Simulation summary

1. zinc-blende ZnSe (space group F-43m), +1% uniaxial strain along [111]: HSE06@PBE theoretical Eg^dir 2.337 eV [experiment: unstrained ZnSe (F-43m): band gap 2.58 eV (298 K, direct)]
2. L10 titanium monoaluminide, +3% equibiaxial strain in (001): PET-OMAD-S (machine-learned potential) (remark: without LO-TO splitting) highest phonon wavenumber at q = 0 (without LO–TO splitting) 317 1/cm
3. GaBP2 (space group P3m1): SCAN hole eff. mass (directional harmonic avg.) 0.320 mₑ
4. MgZnSe2 (space group R-3m): PET-MAD-S 1.6 (machine-learned potential) isotropic shear modulus μ (Hill approximation) 31.66 GPa, E_VRH 82.74 GPa, C11 120.9 GPa, C12 51.84 GPa, C13 41.69 GPa, C33 130.0 GPa
5. cubic niobium stannide: r²SCAN volume per atom 18.6 Å³/atom [experiment: volume 18.33 Å³/atom (diffraction)]
6. GaAlN2 (space group R-3m), on the lattice of InAlN2: GGA-PBEsol average distance from each atom to its closest neighbor 2.169 angstrom, mean bond length between the Ga site and its 6 nearest neighbours 2.218 angstrom
7. Al4SbAs3 (space group I-42m): GGA-PBEsol formation enthalpy -0.34 eV per atom
8. InPS4 (space group I-4): r²SCAN hole eff. mass (directional harmonic avg.) 0.812 mₑ
9. Zr3TiNi4Sn4 (space group P-43m): GGA-PBE compression modulus 123 GPa
10. TaN (tantalum mononitride) (space group P6_3/mmc): vdW-DF formation enthalpy -1.23 eV per atom [experiment: TaN (hexagonal): formation enthalpy -252.5 kJ/mol]
11. Ir3Cu (space group P-6m2): GGA-PBEsol (remark: without LO-TO splitting) highest phonon wavenumber at q = 0 (without LO–TO splitting) 245 1/cm
12. BaCu2Se2 (space group I4/mmm): DFT-LDA formation enthalpy -0.89 eV per atom
13. antifluorite dimagnesium silicide, uniaxial strain ε = -2.25% along [110]: GGA-PBEsol compression modulus 60 GPa [experiment: unstrained Mg2Si (Fm-3m): bulk modulus 55 GPa]
14. NaZn3 (space group Pm-3m): PBE+D3(BJ) theoretical band gap 0.00 eV
15. GaAs (gallium(III) arsenide), -4.5% equibiaxial strain in (001): PBE+D4 theoretical band gap 0.62 eV [experiment: unstrained GaAs (sphalerite, F-43m): band gap 1.43 eV (at Γ)]
16. LiGa3 (space group Pm-3m): PET-OMAD-S (machine-learned potential) compression modulus 65 GPa
17. B2 MgY (space group Pm-3m), uniaxial strain ε = +2.4% along [110]: r²SCAN volume per atom 28.1 Å³/atom [experiment: unstrained MgY (Pm-3m): volume 27.37 Å³/atom (diffraction)]
18. rutile-type iridium dioxide: GGA-PBEsol 300 K lattice-scattering resistivity in the basal plane 6.948 μΩ-cm, phonon-limited resistivity along the c axis at 300 K 11.32 μΩ-cm, λe-ph 0.156, electron mean free path at 300 K 16.30 nm [experiment: resistivity 28 μΩ cm (rutile, single crystal, in the basal plane, 300 K, resistivity), resistivity 49 μΩ cm (rutile, single crystal, along c, 300 K, resistivity)]
19. delafossite CuInO2 (space group R-3m): DFT-LDA (remark: doubtful) hole eff. mass (directional harmonic avg.) 3.081 mₑ
20. shandite-type Ni3Sn2S2 (space group R-3m), +2.4% uniaxial strain along [0001]: r²SCAN volume per atom 16.4 Å³/atom [experiment: unstrained Ni3Sn2S2 (R-3m): volume 16.19 Å³/atom (diffraction)]
21. LiF (space group Fm-3m): DFT-LDA compression modulus 87 GPa [experiment: bulk modulus 70 GPa (isothermal, extrapolated to 0 K)]
22. ZnInAlO4 (space group R3m): GGA-PBEsol volume per atom 11.2 Å³/atom
23. calcite-type scandium orthoborate (space group R-3c), pressure: 3 GPa: GGA-PBEsol frequency of the lowest Γ-point optical mode (negative values denote imaginary frequencies) 170.1 1/cm, isotropic average of the lattice thermal conductivity tensor at 300 K 16.04 W m-1 K-1, in-plane (⊥ c) lattice thermal conductivity at 300 K 16.57 W m-1 K-1, c-axis κ_lat at 300 K 14.99 W m-1 K-1, average lattice thermal conductivity of the isotopically pure crystal at 300 K 16.17 W m-1 K-1 [experiment: ScBO3 (R-3c) at ambient pressure: thermal conductivity 23 W/(m K) (along c, 300 K, absolute steady-state longitudinal heat flow)]
24. hcp rhenium (space group P6_3/mmc): GGA-PBEsol N(E) within ~0.2 eV of EF 0.783 states/eV per atom, directionally averaged bare plasma frequency 7.720 eV, ħω_p,ab 7.096 eV, c-axis Drude plasma frequency 8.837 eV, orientationally averaged ρλ figure of merit 5.833 10⁻¹⁶ Ω m², basal-plane ρλ 6.877 10⁻¹⁶ Ω m²
25. zinc-blende beryllium sulphide: PBE0 theoretical band gap 4.76 eV [experiment: band gap 5.5 eV]
26. SrZn2As2 (space group P-3m1): GGA-PBEsol (remark: without LO-TO splitting) highest phonon wavenumber at q = 0 (without LO–TO splitting) 197 1/cm
27. rock-salt lithium bromide (space group Fm-3m): GGA-PBEsol volume per atom 19.8 Å³/atom [experiment: volume 20.81 Å³/atom (diffraction)]
28. CoRuAl2 (space group P4/mmm), 1/1 SL: r²SCAN (remark: doubtful) N(E) within ~0.4 eV of EF 0.486 states/eV per atom
29. rutile zinc difluoride: rSCAN volume per atom 11.5 Å³/atom [experiment: volume 11.56 Å³/atom (293 K, diffraction)]
30. rock-salt magnesium selenide (space group Fm-3m): revPBE+D3(BJ) average electron effective mass 0.28 mₑ
31. Al (aluminium), pressure: 12 GPa: GGA-PBEsol λe-ph 0.288, electron mean free path at 300 K 35.62 nm [experiment: Al (Fm-3m) at ambient pressure: electron–phonon coupling constant 0.38 (by McMillan's formula, inverted McMillan formula from Tc and the Debye temperature)]
32. TaRu2Ga (space group Fm-3m), cell parameters taken from TaNi2Ga: GGA-PBEsol average distance from each atom to its closest neighbor 2.558 angstrom, mean bond length between the Ru site and its 8 nearest neighbours 2.558 angstrom